compound, space group, case, theory, ionization energy [eV], experiment
monoclinic GaAgSeTe, "Cc, #9", "(010) surface, 8.6 Å film", vdW-DF-cx, 5.26, -
orthorhombic SnCs₂Br₂I₄, "Imm2, #44", "(110) surface, 20.6 Å film", PBE, 5.78, -
trigonal ordered CdSe₀.₅Te₀.₅, "P3m1, #156", "(112̄0) surface, 9.1 Å film", HSE06, 6.12, -
rhombohedral GaInNAs, "R3m, #160", "(112̄0) surface, 3.6 Å film", r²SCAN, 5.46, -
ScAlO3, R3c, "(11-20) surface, 7.6 Å film", LDA, 6.89, -
CuPt-ordered In₀.₅Ga₀.₅As, -, "(112̄0) surface, 8.4 Å film", HSEsol, 5.36, -
tetragonal ordered In₀.₈Al₀.₂P, "I4̄, #82", "(100) surface, 13.9 Å film", PBE, 4.38, -
zincblende Si₀.₅Ge₀.₅, -, "(110) surface, 5.9 Å film, hydrogen-capped", r²SCAN, 4.85, -
β-silicon nitride, -, "(0001) surface, 7.3 Å film", r²SCAN+D4, 6.01, -
tetragonal LaSiGeTaO₈, "I4̄m2, #119", "(100) surface, 3.5 Å film", PBEsol, 6.75, -
zinc-blende GaAs, F-43m, "(110) surface, 12.2 Å film", SCAN, 5.14, ionisation energy 5.56 eV ((110) face)
rhombohedral Al₂S₃ (aluminum sulfide), "R3̄c, #167", "(101̄0) surface, 5.2 Å film", PW91, 6.70, -